Computed values

Task: estimate the DFT (PBEsol) result for monoclinic Zn2Cd3STe4 (Cm) (-1.2% biaxial strain in the (010) plane) (remark: without LO-TO splitting).
Answer: top zone-centre optical mode 294 1/cm

Task: estimate the rVV10 result for trigonal CrW2Se4Te2 (P3m1) (-2.4% uniaxial strain along [0001]) (remark: not the ground state; doubtful; without LO-TO splitting).
Answer: top zone-centre optical mode 327 1/cm

Q: What does DFT (PBEsol) give for trigonal ZnBaAsH (P3m1) (remark: without LO-TO splitting)?
A: The top zone-centre optical mode is 1158 1/cm.

Task: estimate the PET-OMat-S (machine-learned potential) result for rhombohedral Zn4AgAu3 (R-3m) (+1.12% shear strain between [0001] and [11-20]) (remark: without LO-TO splitting).
Answer: top zone-centre optical mode 150 1/cm

Task: estimate the DFT (PBEsol) result for orthorhombic CaGeO3 perovskite (+1% uniaxial strain along [001]) (remark: without LO-TO splitting).
Answer: top zone-centre optical mode 747 1/cm

Q: What does BEEF-vdW give for 1T-NbSe2 (at 8 GPa) (remark: without LO-TO splitting)?
A: The top zone-centre optical mode is 319 1/cm.

Task: estimate the PET-OMat-S (machine-learned potential) result for CsRb2Au3 (P4/mmm) (remark: without LO-TO splitting).
Answer: top zone-centre optical mode 87 1/cm

Q: What does PET-OMat-S (machine-learned potential) give for tetragonal GaCuMo4 (I422) (remark: without LO-TO splitting)?
A: The top zone-centre optical mode is 308 1/cm.

Task: estimate the DFT (PBEsol) result for tetragonal Rb2AsOF5 (I4mm) (-1% biaxial strain in the (110) plane) (remark: without LO-TO splitting).
Answer: top zone-centre optical mode 848 1/cm

Task: estimate the PET-OMat-S (machine-learned potential) result for Pt3RhCu2Al6 (I4mm) (-2% biaxial strain in the (001) plane) (remark: without LO-TO splitting).
Answer: top zone-centre optical mode 323 1/cm

Task: estimate the r2SCAN meta-GGA result for monoclinic AgLu3O6 (P2/m) (remark: without LO-TO splitting).
Answer: top zone-centre optical mode 681 1/cm

Q: What does PET-MAD-S 1.6 (machine-learned potential) give for monoclinic RbCsGe2F6 (Pm) (remark: without LO-TO splitting)?
A: The top zone-centre optical mode is 562 1/cm.

Q: What does r2SCAN meta-GGA give for Mg2HgZn3O6 (P3m1) (remark: without LO-TO splitting)?
A: The top zone-centre optical mode is 639 1/cm.

Task: estimate the r2SCAN meta-GGA result for hexagonal La2O3 (P-3m1) (remark: without LO-TO splitting).
Answer: top zone-centre optical mode 441 1/cm
Measurements on La2O3 (P-3m1) find a highest zone-centre phonon of 408 cm⁻¹ (single crystal, Raman spectroscopy).

Task: estimate the r²SCAN+rVV10 result for HfSn4Se9Te (P3m1) (on the lattice of HfPt4Se9Te) (remark: without LO-TO splitting).
Answer: top zone-centre optical mode 274 1/cm

Task: estimate the DFT (PBEsol) result for tetragonal PdEuGe3 (I4mm) (remark: without LO-TO splitting).
Answer: top zone-centre optical mode 237 1/cm